Relaxed structures from a DFT study of As on O's site in LiTaO3 (R3c)

They can include metastable forms and reference structures, such as a clean host or a free molecule. Learned potentials proposed many of the starting structures, and made any amorphous part.

A periodic cell (AsLi16O47Ta16, charge +2, atomic moments summing to 0.7 μB), relaxed in r2SCAN with forces of up to 0.51 eV/Å left:
80
Lattice="5.1374 -8.8982 0 -5.1374 -8.8982 0 -5.1374 -2.9661 -9.201" pbc="T T T"
Li -2.597 -16.296 -9.155
Ta -5.129 -14.831 -8.511
Ta -2.596 -10.525 -8.546
Ta -7.663 -10.364 -8.515
Ta -5.127 -6.011 -8.528
O -4.068 -16.14 -7.57
O -1.52 -11.818 -7.635
O -4.057 -7.291 -7.56
O -4.336 -4.475 -7.627
O -4.162 -19.538 -7.539
O -6.755 -15.158 -7.518
O -1.59 -15.036 -7.486
O -4.515 -13.312 -7.547
O -6.693 -11.73 -7.547
O -4.175 -10.609 -7.477
O -7.024 -8.872 -7.487
Li -4.914 -17.793 -7.091
O -1.734 -9.162 -7.135
Li -7.55 -13.433 -6.949
Li -2.588 -13.359 -6.855
Li -5.085 -8.912 -6.829
Ta 0.22 -12.096 -6.341
Ta -2.572 -16.311 -6.195
Ta -5.2 -11.89 -6.214
Ta -2.596 -7.351 -6.112
As -1.451 -10.276 -5.609
O -3.642 -17.637 -5.261
O -6.198 -13.221 -5.252
O -3.19 -14.803 -5.202
O -0.953 -13.133 -5.224
O -3.579 -12.24 -5.24
O -5.69 -10.356 -5.164
O -3.685 -8.619 -5.193
O -6.101 -7.593 -5.17
O -3.251 -5.83 -5.208
O -3.453 -3.117 -5.173
O -0.966 -7.549 -5.096
Li -5.115 -14.742 -4.591
Li 2.552 -10.345 -4.592
Li -0.013 -14.793 -4.501
Li -3.428 -10.549 -4.484
Ta -2.553 -13.354 -3.882
Ta -5.216 -8.784 -3.834
Ta 0.071 -8.757 -3.796
Ta -2.532 -4.45 -3.835
O -1.946 -11.769 -2.984
O 0.993 -10.221 -2.971
O -1.712 -17.953 -2.892
O -1.515 -14.655 -2.929
O -4.171 -13.547 -2.865
O 0.952 -13.532 -2.892
O -4.179 -10.137 -2.88
O -4.471 -7.329 -2.875
O 0.772 -7.302 -2.857
O -1.515 -5.754 -2.889
O -1.877 -2.901 -2.913
O -1.544 -9.052 -2.826
Li -5.088 -11.818 -2.269
Li -0.019 -11.834 -2.333
Li -2.542 -7.403 -2.274
Li -2.482 -16.247 -2.243
Ta 0.02 -14.796 -1.557
Ta 2.578 -10.43 -1.608
Ta -2.563 -10.35 -1.612
Ta 0.053 -5.904 -1.534
O -3.595 -11.702 -0.686
O 1.547 -11.716 -0.652
O -1.017 -16.118 -0.608
O -0.673 -13.299 -0.616
O -0.95 -10.617 -0.6
O 1.89 -8.876 -0.61
O -3.186 -8.816 -0.648
O -0.953 -7.249 -0.613
O -3.482 -6.109 -0.573
O -0.674 -4.403 -0.604
O -0.947 -1.706 -0.609
O 1.68 -6.103 -0.509
Li -5.115 -8.892 -0.086
Li -2.574 -13.238 -0.04
Li -0.045 -8.943 -0.001
